At the r2SCAN level, a neutral Al-on-As antisite in Ga3AlAs2Sb2 (Cmm2) (32-atom cell) shows an average nearest-neighbor outward relaxation at the defect site of 0.030 Å and a greatest distance moved by any host atom of 0.151 Å.

According to PBEsol, an As substitutional on S (As(S)) (next to 1 Th) in monoclinic cesium barium thorium sulfide Cs2BaThS4 (P2/m, No. 10) (with 25% arsenic) (remark: doubtful: the moment doesn't fit the electron count, so bands are partly filled on this k-mesh) has a total spin moment ms of the cell of 0.600 Bohr magnetons and a largest single-site spin moment (m_max) of 0.340 Bohr magnetons.

At the PBEsol level, a neutral Au vacancy (next to 6 Ag, 4 Au and 2 Cu) in Au6Ag5Cu (Immm) (36-atom cell) shows a DOS near EF (about ±0.4 eV) of 0.271 states/eV per atom.

According to HSE06, orthorhombic intermetallic ZrAg4 (001) (Immm, No. 71) (21.8 Å thick film) (remark: doubtful: it includes the strain energy of another functional's geometry) has a specific surface energy of 0.8 J/m².

In experiments on GeS2 (I-42d), a = 5.48, c = 9.143 Å (diffraction). In experiments on GeS2 (phase not stated), the density is 2.94 g/cm³ (287 K). According to PBEsol, tetragonal GeS2 (I-42d, No. 122) has a length of lattice vector a of 5.578 Å, a lattice constant c of 9.032 Å, a ρ_calc of 3.232 g/cm3, a mean distance to the closest neighbouring atom of 2.237 Å and a mean interatomic distance between sulfur and its 2 nearest neighbouring atoms of 2.237 Å.

According to optB88-vdW, orthorhombic AsAuTe (Pca21, No. 29) (remark: doubtful: it includes the strain energy of another functional's geometry) has a formation energy from the elements of 0.1 eV atom⁻¹.

According to optB88-vdW, a neutral Po antisite on the Br site (Po(Br)) in orthorhombic BrPoSc (Pmmn, No. 59) (24-atom supercell, elemental reference states) (remark: doubtful: it includes the strain energy of another functional's geometry) has a ΔEf of 2.7 eV.

At the PBEsol level, a Sn substitutional on Sc (Sn(Sc)) in AlB2-type B2Sc (P6/mmm, No. 191) (1 out of 8) shows a DOS near EF (about ±0.4 eV) of 0.298 states/eV per atom.

At the PBEsol level, trigonal silver manganese selenide AgMnSe2 (11-20) (P-3m1, No. 164) (5.6 Å thick film) shows a workfunction of 5.1 eV.

According to PBEsol, a neutral V vacancy (site 2 of 3) in V3Rh5 (Amm2) (32-atom cell, Rh-rich) has a ΔEf of 1.5 eV.

Measurements on bulk ZnTe (phase not stated) find a band gap of 2.26 eV (300 K, direct; zincblende and wurtzite not distinguished). According to PBEsol+D3(BJ), a sheet of ZnTe (R-3m) (3 layers) has a calculated band-gap energy of 0.8 eV.

At the MACE-MPA-0 (machine-learned potential) level, the neutral Ag self-interstitial (Ag(i)) in trigonal intermetallic ZrAgAl (P31m, No. 157) (27-atom supercell, elemental reference states) shows a ΔEf of 1.8 eV.